According to MS-PBEl, Nb2Li2Se3O (P3m1) has a formation enthalpy of -1.2 eV/atom.
According to MACE-MPA-0 (machine-learned potential), Au2RbPTe4 (I222) (remark: without LO-TO splitting) has a highest-frequency Γ mode without LO–TO splitting of 323 1/cm.
At the r2SCAN level, Pt2PbSrBa2O6 (Cm) (+1.6% (010) biaxial strain) (remark: without LO-TO splitting) shows a highest-frequency Γ mode without LO–TO splitting of 600 1/cm.
According to rVV10, AlZn3GaSe6 (R3m) (on the lattice of ScZn3GaSe6) has a lowest optical-branch frequency at the BZ center (negative for an imaginary mode) of 23.53 1/cm.
According to PET-OMAD-S (machine-learned potential), ordered Ta0.625Nb0.375 (P4/mmm) has a formation enthalpy of 0.0 eV/atom.
According to r2SCAN, SnPb2Cd2S5 (R3m) has a volume per atom of 24 Å3/atom.
At the PBEsol level, CuAgSr2Se4 (C2/m) shows a formation enthalpy of -0.9 eV/atom.
According to HISS, Ni2CoFe (P4/mmm) (-2% (001) biaxial strain) (remark: doubtful: it relaxed to a cell whose proportions differ from the given one's by over 8%) has a density of states within about 0.2 eV of the Fermi energy of 0.310 states/eV per atom, a spin polarization P close to the Fermi level of -53.96 %, a largest atomic spin magnetic moment of 3.418 μB, an E_strained − E_unstrained of 4.136 meV atom⁻¹ and a mean in-plane normal stress in the tension-positive convention of -3.262 GPa.
At the LDA level, Bi3Cs3Te2SSe3 (Cm) (remark: doubtful: it includes the strain energy of another functional's geometry) shows a formation enthalpy of -0.7 eV/atom.
At the mBJ level, AgZn2AlSe4 (I-42m) shows a conduction-band effective mass of 0.20 m₀.
At the r2SCAN level, Hg5CdS2Se4 (P1) (+1% (001) biaxial strain) (remark: without LO-TO splitting) shows a highest-frequency Γ mode without LO–TO splitting of 258 1/cm.
At the r2SCAN level, Cu3Cr (Pm-3m) (remark: not the ground state) shows a magnetization M of 1.1 μB/atom.
According to PBEsol, LuYO3 (P21/m) has an ε_s of 13.
At the r2SCAN level, NbMoSSe3 (P3m1) (remark: doubtful: it includes the strain energy of another functional's geometry) shows a formation enthalpy of -0.9 eV/atom.
According to PBEsol, NaCl-type lanthanum nitride has a volume per atom of 18 Å3/atom. Experimentally, it has a volume of 18.62 Å³/atom (diffraction).
At the r2SCAN+SOC level, HfIn2N3 (P-3m1) shows a density of states within about 0.2 eV of the Fermi energy of 0.286 states/eV per atom.